formula; space group; system; method; remark; result; experiment
cubic Cu₃Ni; Pm3̄m; -; SevenNet-l3i5 (machine-learned potential); -; enthalpy of formation 0.01 eV/atom; -
hexagonal AsBr₂KSn₂ (112̄0); P6̄m2; film thickness 4.2 Å; HSE06 hybrid DFT; -; IP 4.82 eV; -
orthorhombic AuGe₄K₃; Pmmn; neutral vacant Au site, 32-atom cell, chemical potentials of the pure elements; PET-OMat-S (machine-learned potential); -; energy of formation 1.16 eV; -
Cu2O; Pn-3m; (111) surface, 4.9 Å film; HSEsol; -; electron affinity χ 4.11 eV; Cu2O (cuprite, Pn-3m): electron affinity 3.1 eV (300 K, approximate)
monoclinic Be₂S₂Se₃TeZn₄; Cm; -; DFT (PBE); doubtful: it includes the strain energy of another functional's geometry; energy of mixing ΔE_mix (reference states: Be₂Zn₄S₃Se₃ and Be₂Zn₄Te₃Se₃, both in space group P1) 28.87 meV/atom; -
rhombohedral Cl₄PbSr (112̄0); R3̄m; film thickness 10.0 Å; PBE0@PBE; -; calculated energy band gap 5.98 eV; -
tetragonal BW₂; I4/mcm; -; PET-MAD-S 1.6 (machine-learned potential); -; enthalpy of formation -0.28 eV/atom; formation enthalpy -0.226 eV/atom (tetragonal C16 CuAl2-type, 298 K)
tetragonal Li₆S₈SiW; P4̄2m; neutral vacant S site (4-fold site), 32-atom cell, chemical potentials of the pure elements; DFT (PBE); -; energy of formation 1.78 eV; -
tetragonal Si₃Sn; P4̄m2; neutral vacant Si site (next to 4 Si), supercell size: 32 atoms, chemical potential limit: Si-rich; PET-OMat-S (machine-learned potential); -; energy of formation 2.77 eV; -
ZrTiSe4; Cmmm; -; DFT (PBEsol); -; mean atomic volume 23.9 Å³ per atom; ZrTiSe4 (P2/m): volume 23.13 Å³/atom (diffraction)
MoTe₂; -; Sb on the Te site in a sheet, 4.17% Sb doping; PW91; doubtful; vacuum work function 4.91 eV; -
rhombohedral MnS; R3̄m; -; DFT (PBE); -; highest spin magnetic moment among all atomic sites 4.081 Bohr magnetons; MnS (α, Fm-3m): ordered moment 5 μB (for Mn, low temperature, neutron diffraction)